First-principles data

tetragonal ordered PtSe$_{0.25}$S$_{0.75}$ (#121) by r²SCAN → bulk modulus 136 GPa
monoclinic Ag3 Ru5 Te10 (#14) by r2SCAN+rVV10 → volume 22 Å³/atom
trigonal Fe2 H1 Ni1 (#164) by GGA-PBEsol → phonon-limited resistivity at 300 K along the best direction 4.91 μΩ cm, mean spin polarisation of a current that phonons alone scatter 93 %, size of the mean spin polarisation of a current that phonons alone scatter 93 %, largest spin polarisation along any direction of a current that phonons alone scatter 95 %
cubic zirconium selenite (#205) by r2SCAN+rVV10 → net moment 0.0 μB/atom
CsLaS2 (R-3m), temperature: 300 by Boltzmann equation in PET-MAD, on a structure that the potential relaxed and DFT didn't → share of the lattice thermal conductivity that is tunnelling between modes at 300 K by the Boltzmann equation in a learned potential 1.88 %, share of the heat-carrying phonons' scattering that is by four-phonon collisions at 300 K by the Boltzmann equation in a learned potential 12.4 %, free path beyond which half of the heat is carried at 300 K by the Boltzmann equation in a learned potential 18.4 nm, lattice thermal conductivity along a at 300 K by the Boltzmann equation in a learned potential 3.39 W/(m K), lattice thermal conductivity along b at 300 K by the Boltzmann equation in a learned potential 3.39 W/(m K), lattice thermal conductivity along c at 300 K by the Boltzmann equation in a learned potential 2.13 W/(m K)
K2CdSiSe4 (Pca21) by HSE → calculated band gap 3.0 eV
orthorhombic La1 Na1 Pb1 Te3 (#44) by r2SCAN+rVV10 → shear modulus 20 GPa, Young's modulus 50 GPa
rhombohedral Ca3 O4 Y1 (#166) by r²SCAN → volume 14 Å³/atom
monoclinic Be3 Ge2 O7 (#4) by r²SCAN → shear modulus 72 GPa, Young's modulus 176 GPa
monoclinic Ni1 Se6 V2 (20-1) surface (#12), no spin by r²SCAN → work function 5.3 eV
cubic Au1 Sn3 (#204) by r²SCAN → volume 28 Å³/atom
Au2Bi3 (P63/mmc), (11-21) surface by r2SCAN+rVV10 → surface energy 0.6 J/m2
Li2Ca8O9 (R-3m) by an optimally tuned hybrid (PBE-based) → calculated excess of the least direct gap over the band gap, by the optimally tuned hybrid 0.43 eV, tuned share of exact exchange at short range 29.1 %, spread of the Wannier function that it's tuned on 1.16 Å²
cubic Pb1 Pd1 Ti1 (#216), temperature: 300 by Boltzmann equation in r2SCAN → mean lattice thermal conductivity at 300 K by the Boltzmann equation in r2SCAN 9.08 W/(m K), lattice thermal conductivity in its worst direction at 300 K by the Boltzmann equation in r2SCAN 9.08 W/(m K), ratio of the best direction's lattice thermal conductivity to the worst's at 300 K by the Boltzmann equation in r2SCAN 1.00, mean width of the phonons, as a share of their frequency, at 300 K by the Boltzmann equation in r2SCAN 1.10 %, share of the lattice thermal conductivity that is tunnelling between modes at 300 K by the Boltzmann equation in r2SCAN 1.00 %
rhombohedral Ba3 S4 Sn1 (#160) by r2SCAN+rVV10 → energy of formation -2.0 eV/atom
monoclinic Na1 Sc2 Te4 (#10) by r²SCAN → density 4.65 g/cm³, energy above competing phases 66 meV/atom, cohesive energy 3.85 eV/atom, states at Fermi level 0.37 per eV per atom
CaGa2N2 (Pnnm) by r²SCAN → shear modulus 83 GPa, Young's modulus 202 GPa
tetragonal Li1 Ni2 O4 (#141) by r2SCAN+U → energy of formation -1.2 eV/atom
Ca3MgB8O16 (P21) by r2SCAN, of the electrons alone, at long wavelengths → refractive index 1.658, birefringence 0.080
orthorhombic Ag2 Au1 Ge1 (110) surface (#25) by r²SCAN → surface energy 0.6 J/m2
tetragonal Ca3 Pb1 S4 (#139) by r2SCAN+rVV10 → energy of formation -2.0 eV/atom
spinel ZFO (#227) by r2SCAN+U → volume 11 Å³/atom; vs observed: volume 10.74 Å³/atom (diffraction)
tetragonal In1 Sn1 (#109) by r²SCAN → net moment 0.0 μB/atom
cubic Ir1 Na1 Se2 (100) surface (#227) by r2SCAN+rVV10 → surface energy 0.8 J/m2
tetragonal Ag2 Mg4 Pd1 Pt1 (#123) by r2SCAN+rVV10 → net moment 0.0 μB/atom
tetragonal Mg1 O6 Te1 Ti1 (#102), temperature: 300 by Boltzmann equation in PET-MAD, on a structure that the potential relaxed and DFT didn't → mean lattice thermal conductivity at 300 K by the Boltzmann equation in a learned potential 13.44 W/(m K), lattice thermal conductivity in its best direction at 300 K by the Boltzmann equation in a learned potential 13.57 W/(m K), lattice thermal conductivity in its worst direction at 300 K by the Boltzmann equation in a learned potential 13.37 W/(m K), ratio of the best direction's lattice thermal conductivity to the worst's at 300 K by the Boltzmann equation in a learned potential 1.02, mean lattice thermal conductivity with one isotope of each element at 300 K by the Boltzmann equation in a learned potential 13.63 W/(m K), mean width of the phonons, as a share of their frequency, at 300 K by the Boltzmann equation in a learned potential 1.36 %
rhombohedral magnesium tin nitride (#166), start: r²SCAN by G0W0 from r2SCAN → least direct gap by G0W0 from r2SCAN 3.64 eV, excess of the least direct gap over the band gap by G0W0 from r2SCAN 0.27 eV; vs observed: MgSnN2 (alloy, Fm-3m): band gap 2.3 eV
beta-HfB$_2$O$_5$ by HSE → calculated least direct gap 6.42 eV
CuHg3O4 (C2/c) by r2SCAN+U → energy of formation -0.5 eV/atom
rhombohedral Co1 Ir3 Ni2 S8 (#166) by r²SCAN → energy of formation -0.5 eV/atom
wolframite-type magnesium molybdate (#13) by HSE → calculated band gap 4.1 eV; vs observed: MgMoO4 (C2/m): band gap 4.97 eV (single crystal, optical absorption edge)
Sm-type metallic lithium by r²SCAN → volume 21 Å³/atom; vs observed: volume 21.06 Å³/atom (20 K, diffraction)